Simulation summary

Pd3Sn intermetallic (P-6m2, no. 187), +1.2% biaxial strain in the (0001) plane by DFT (PBE) => mean atomic volume 18.1 Å3/atom; vs observed: unstrained Pd3Sn (Pm-3m): volume 15.71 Å³/atom (diffraction)
InAlN2 (P3m1), -1% biaxial strain in the (0001) plane by DFT-LDA => mean atomic volume 12.5 Å3/atom